Within r2SCAN, Ba1 O4 Sb2 (C2/m, monoclinic) is found to have a volume of 21.7 Å³/atom.
Within HSE06, B2 Mg1 O24 Si10 (Cm, monoclinic) is found to have a calculated direct gap Eg^dir of 6.85 eV.
C2 N4 Ti3 W3 (P63/mmc, hexagonal) was studied in r2SCAN, where its compression modulus equals 346 GPa.
Ba3 C6 Sr1 (P-1, triclinic) was studied in r²SCAN+rVV10, where its compression modulus equals 56 GPa.
γ-copper pyrovanadate was studied in r²SCAN+U, where its maximum atomic magnetic moment μ_max equals 0.72 Bohr magnetons, its magnetization equals 0.00 T and its energy by which FM order is favored over the best competing order equals -4 meV per magnetic atom. When Cu2V2O7 (Fdd2) is measured, the ordered moment is 0.93 μB (for Cu, neutron diffraction).
Ba1 Cs2 H6 Sr1(110) (P21/c, monoclinic) was studied in r2SCAN, where its E_surf equals 0.26 J/m^2.
Within r2SCAN, O32 Sb2 Sn23 Sr7(210) (P1, triclinic) is found to have an E_surf of 0.40 J/m^2.
Within r2SCAN, Mg7 Pb1 S8(110) (F-43m, cubic) is found to have an E_surf of 0.46 J/m^2.
The (010) surface of Li3FeN2 (Ibam) was studied in r2SCAN (remark: may be polar), where its E_surf equals 1.42 J/m^2.
Ga2 Hf1 Pt5 (I4/mmm, tetragonal) was studied in r2SCAN, where its volume equals 15.4 Å³/atom.
Sr2La2Cu2CoO10 (I4/mmm) was studied in r2SCAN, where its E_f equals -2.25 eV per atom.
Within r²SCAN+rVV10, Ac11 Ra1 Sb4 Te8 (P4/mmm, tetragonal) is found to have a rigidity modulus of 26 GPa and an elastic modulus (E) of 67 GPa.
Within r²SCAN+rVV10, sulvanite-type copper tantalum telluride is found to have a compression modulus of 38 GPa.
Er1 Rh3 Si2(101) (Imma, orthorhombic) was studied in r2SCAN, where its electron work function equals 4.61 eV.
Ba3Fe2TeO9 (P63/mmc) was studied in PBEsol, where its D_calc equals 6.62 g/cm^3 and its energy relative to competing phases equals 72 meV atom⁻¹.
Within r2SCAN, Ga2 N1 Ta3(210) (P4132, cubic) is found to have an E_surf of 2.09 J/m^2.
Within r2SCAN, a neutral vacant N site in Mo6 N15 Ti10 (P4/mmm, tetragonal) (N-rich regime) is found to have an E_f of -0.15 eV.
Within HSEsol, CaAg2Te2 (P-3m1) is found to have an E_f of -0.83 eV per atom.
Within r2SCAN, Be2 F6 Mg1 (C2/c, monoclinic) is found to have a rigidity modulus of 9 GPa and an elastic modulus (E) of 21 GPa.
Within r2SCAN, La1 N10 Ta3 Ti3 (Amm2, orthorhombic) is found to have a net magnetic moment μ of 0.00 Bohr magnetons per atom.
Bi1 Sn1 Ta9 W12 (I4/mmm, tetragonal) was studied in r2SCAN, where its net magnetic moment μ equals 0.00 Bohr magnetons per atom.
As1 Co3 Ga1 Si1 Ta3 (C2221, orthorhombic) was studied in r2SCAN, where its net magnetic moment μ equals 0.00 Bohr magnetons per atom.
LiVO3·H2O (P21/m, monoclinic) was studied in r²SCAN+rVV10, where its energy relative to competing phases equals 14 meV atom⁻¹.
BaLa2Ru2Ge2O (P4/nmm) was studied in r2SCAN, where its D_calc equals 7.22 g/cm^3, its atomisation energy per atom equals 5.35 eV per atom and its electronic density of states at the Fermi level N(EF) equals 0.605 per eV per atom.